DFT results

Crystal & Symmetry & System & Method & Computed band gap [eV] & measured \\
\hline
TaAu & Cmme & at 10 GPa & SCAN+rVV10 & 0.0 & - \\
Ti2IrGe5 & C222 & - & HISS+SOC & 0.0 & - \\
AlSiP & P3m1 & - & DD-PBE0 & 1.5 & - \\
moncheite (platinum ditelluride) & - & +1% uniaxial strain parallel to [11-20] & r2SCAN-L & 0.0 & PtTe2 (1T monolayer, P-3m1): band gap 0.51 eV (monolayer, film, scanning tunneling spectroscopy) \\